First-principles data

Q: What does DFT-HSE06 give for In2Ge5 (R-3m)?
A: The calculated energy gap is 0.00 eV.

Task: estimate the DD-r2SCANH result for Ca3PSb (Pmmn, #59).
Answer: calculated energy gap 1.50 eV

Q: What does OFR2 give for ScPtNiGe2 (I-4m2, #119) (remark: doubtful: it includes the strain energy of another functional's geometry)?
A: The formation enthalpy is -0.61 eV per atom.

Q: What does rev-vdW-DF2 give for TaSn2PtTe8 (P3m1, #156)?
A: The atomic volume is 28.9 A^3/atom.

Q: What does SevenNet-0 (machine-learned potential) give for Au4ZrS4 (I-42m, #121)?
A: The wavenumber of the lowest-lying optical phonon at the Brillouin zone centre (negative if imaginary) is -60.21 1/cm.

Task: estimate the DFT-PBEsol result for Na2BePbP2 (P3m1, #156) ((0001) in-plane biaxial strain of -3%, no out-of-plane cell relaxation).
Answer: ΔE vs. the undeformed cell 18.59 meV/atom and average in-plane stress (tensile positive) -4.702 GPa

Task: estimate the DFT (LDA) result for Ir3CuAl4 (P4/mmm, #123).
Answer: density of states within about 0.4 eV of the Fermi energy 0.223 states/eV per atom

Q: What does DFT-r2SCAN give for Ba2HfO4 (I4/mmm, #139)?
A: The ρ is 7.339 g/cm3, the mean nearest-neighbour distance is 2.250 angstrom, the a is 4.166 angstrom, the cell parameter along the c axis is 13.48 angstrom and the avg. NN distance at the Hf site (6 neighbors) is 2.090 angstrom.

Q: What does DFT-r2SCAN give for SrO2 (Pnma, #62) (under biaxial strain of +0.5% in the (010) plane)?
A: The atomic volume is 17.6 A^3/atom.
As measured, unstrained SrO2 (I4/mmm) has a volume of 13.76 Å³/atom (diffraction).

Q: What does rVV10 give for C7H5Br2NO2 (P-1) (-1% uniaxial strain along [010])?
A: The harmonic average of the effective mass of holes over crystal directions is 3.020 mₑ, the ΔE vs. the undeformed cell is 0.148 meV/atom and the uniaxial stress σ (positive in tension) is -0.363 GPa.

Task: estimate the DFT-r2SCAN result for RaIrPtO6 (P312, #149).
Answer: maximum local spin moment 1.357 μ_B

Task: estimate the DFT-r2SCAN result for Ta12RhAuSb2 (Pmm2, #25) (under biaxial strain of +0.8% in the (001) plane).
Answer: longest Ta bond length in the first coordination shell 3.253 angstrom and lattice strain Δd/d0 of the (001) planes -0.440 %

Q: What does DFT-r2SCAN give for CaMgPH (R-3m, #166) (under biaxial strain of +2% in the (0001) plane)?
A: The conduction-band effective mass is 0.49 mₑ.

Q: What does DFT-r2SCAN give for BaSCl (C2/m, #12)?
A: The atomic volume is 29.7 A^3/atom.

Task: estimate the DFT-r2SCAN result for IrSi2 (C2/m, #12).
Answer: mean first-shell distance at the Si site 2.563 angstrom

Task: estimate the DFT-r2SCAN result for W3Ti2Si2C7 (R3m, #160) (at a pressure of 1.5 GPa).
Answer: (V − V0)/V0 -0.678 %